DFT results

Within PBEsol, the (0001) corundum-type In2S3 surface (8.9 Å slab) is found to have an electron affinity of 5.0 eV.

the (11-20) wurtzite ZnS surface (7.7 Å slab) was studied in PBE+D3, where its electron affinity equals 3.6 eV. When ZnS (cubic, F-43m) is measured, the electron affinity is 3.9 eV (298 K).

Within revPBE+D3(BJ), a (0001) slab of Si3N4 (about 7 Å thick, with antimony in place of the outermost nitrogen) is found to have an electron affinity of 3.5 eV.

Within PBEsol, the (001) WTiO4 surface (P2_1/c) (9.8 Å slab) is found to have an electron affinity of 4.7 eV.

Within PBEsol+D3, the (010) surface of orthorhombic BaCl2 (Pnma) (4.7 Å film) is found to have an electron affinity of 2.3 eV.

Within PBEsol, the (010) ordered Ga0.5Al0.5Sb surface (Pmc2_1) (15.0 Å slab) is found to have an electron affinity of 4.1 eV.

the (100) HfSiO4 surface (Pmn2_1) (4.5 Å slab) was studied in r2SCAN, where its electron affinity equals 3.2 eV.

Within revTPSS, a (100) slab of HfO2 (about 9 Å thick, with tin in place of the outermost hafnium) is found to have an electron affinity of 4.9 eV.

A freestanding sheet of GeBiInTe4 (R3m) (2 ML) was studied in PBE+rVV10L (remark: doubtful), where its electron affinity equals 4.6 eV.

Within LDA, a sheet of MgAl2H8 (P-3m1) (3 layers) is found to have an electron affinity of 3.5 eV.

the (11-20) MgZn2Te3 surface (P3m1) (4.4 Å slab) was studied in LDA, where its electron affinity equals 3.4 eV.

Within HSE06@PBE, the (100) surface of Mg4ZnS5 (C2/m) (10.6 Å film) is found to have an electron affinity of 3.4 eV.

Within HSE06, a sheet of Ge4STe3 is found to have an electron affinity of 3.3 eV.

The (100) surface of CaLaAlO4 (I4mm) (3.7 Å film) was studied in HSE06@PBE, where its electron affinity equals 1.3 eV.

Within PBEsol+D3, the (10-10) surface of wurtzite GaN (P63mc) (8.3 Å film) is found to have an electron affinity of 4.4 eV. Experimentally, it has an electron affinity of 4.06 eV ((10-10) face, scanning tunnelling spectroscopy in vacuum).

the (010) ordered Si0.5Ge0.5 surface (Imm2) (H-passivated thin film, t = 12.9 Å) was studied in RPBE, where its electron affinity equals 3.8 eV.